Calculations on LiCa2Nb3O10 [P2_1/c] with HSE06 hybrid DFT yield a magnetic moment of 0.00 μB/atom.
Calculations on AgCd2AlTe4 [I-42m] with r2SCAN+rVV10 yield a volume of 32.4 Å³/atom.
Calculations on GaS [R-3m] (start: r²SCAN, carriers: holes) with G0W0 from r2SCAN, with spin-orbit coupling where it matters, at 300 K yield a density-of-states mass of the holes by G0W0 of 1.07 mₑ.
With HSE06 hybrid DFT, we obtain for Cu2HgIn2S5 [C222_1] a magnetic moment of 0.00 μB/atom.
With r2SCAN meta-GGA, we obtain for Mg2NiIn8 [P4/mmm] a bulk modulus of 52 GPa.
As measured, SnWO4 (Pnna) has a highest zone-centre phonon of 778 cm⁻¹ (powder, micro-Raman spectroscopy). With r2SCAN meta-GGA, we obtain for SnWO4 [Pna21] (remark: without LO-TO splitting) a highest zone-center phonon of 974 cm-1.
Calculations on Ba2ZnIn7 [P-4m2] with r2SCAN+rVV10 yield a magnetic moment of 0.00 μB/atom.
With r2SCAN meta-GGA, we obtain for Zr3TaN2 [R-3m] a shear modulus of 77 GPa and a Young's modulus of 204 GPa.
Measurements on C (Fd-3m) find a bulk modulus of 444.8 GPa (diamond, from elastic moduli). Calculations on C [Fd-3m] with r2SCAN meta-GGA yield a bulk modulus of 451 GPa.
With r2SCAN meta-GGA, we obtain for Fe2Si3 [P-3m1] a magnetic moment of 0.00 μB/atom.
Calculations on Sr2CuGeSi2 [Pmm2] with r2SCAN+rVV10 yield a magnetic moment of 0.00 μB/atom.
With r2SCAN meta-GGA, we obtain for Ni5B3 [I4/mcm] a density of 8.02 g/cm³, an energy above competing phases of 38 meV/atom, a cohesive energy of 5.48 eV/atom and a states at Fermi level of 0.45 per eV per atom.
With PBEsol with the coupling to phonons, we obtain for Ti5Ge3 [P6_3/mcm] a Sommerfeld coefficient γ of 12.06 mJ/(mol K²).
Calculations on K2PdC2 [P-3m1] with HSE06 hybrid DFT yield a volume of 24.2 Å³/atom.
Calculations on W2Fe3P [P63/mmc] with GGA-PBEsol (remark: the magnetic order is undecided) yield a magnetic moment of 0.36 μB/atom.
With BSE on r2SCAN, we obtain for pyrochlore Y2Hf2O7 [Fd-3m] a linear dichroism of the O K edge of 0.00 Mb and a depth of the O K edge's first peak under the conduction band by the Bethe-Salpeter equation of 1.1 eV.
When ZnS0.2Se0.8 (P63mc) is measured, the band gap is 2.84 eV (nanostructure, UV-vis absorption edge). Calculations on Zn5Se4S [I-4] with HSE06 hybrid DFT yield a theoretical least direct gap of 2.64 eV.
Calculations on LaPd2Ge2 [I4/mmm] with r2SCAN meta-GGA yield a volume of 19.5 Å³/atom.
Calculations on Zr3PbO [Cmcm] with r2SCAN meta-GGA yield a volume of 18.7 Å³/atom.
With r2SCAN meta-GGA, we obtain for Ca4ZnO5 [C2/m] a shear modulus of 65 GPa and a Young's modulus of 165 GPa.
With strained cells' levels (r2SCAN, without spin-orbit coupling), we obtain for Cd2ZnS3 [Cc] a holes' deformation potential of 1.8 eV.
Calculations on BeAs2 [I4_122] with r2SCAN meta-GGA yield a volume of 18.1 Å³/atom.
Calculations on KCu2Mg2V3O12 [C2/c] with r2SCAN+U yield a formation energy of -2.24 eV/atom.
Calculations on Sn2SeS [P2_1/m] with r2SCAN+rVV10 yield a bulk modulus of 32 GPa.
With r2SCAN meta-GGA, we obtain for the (11-1) surface of Bi3O5 [C2/m] a surface energy of 0.36 J/m2.
Calculations on CaSn2O5 [Pbam] with HSE06 hybrid DFT yield a magnetic moment of 0.00 μB/atom.
With r2SCAN meta-GGA, we obtain for a Ra2Ge(001) slab [Pnma] a surface energy of 0.39 J/m2.
Calculations on Na2GeO3 [Cmc2_1] with r2SCAN meta-GGA yield a lattice thermal conductivity in its best direction at 300 K by the Boltzmann equation in r2SCAN of 6.18 W/(m K).
With r2SCAN+rVV10, we obtain for Ti3Sn [Pm-3m] a largest atomic moment of 1.05 μB, a magnetisation of 0.63 T, a size of the spin polarisation at Fermi level of 53 % and a lead of parallel spins over the best other order of 12 meV per magnetic atom.
Calculations on a Li4BaPd2(111) slab [P4_2/mnm] with r2SCAN meta-GGA yield a work function of 2.50 eV.
Calculations on Sr4SnN4 [P-1] with r2SCAN+rVV10 yield a density of 5.07 g/cm³, an energy above competing phases of 23 meV/atom and a cohesive energy of 4.14 eV/atom.
With r2SCAN with the gap of HSE06, with independent particles, we obtain for Nb2O5 [Cmmm] a highest principal long-wave refractive index of 2.53 and an energy of the single oscillator that stands for its dispersion of 5.7 eV.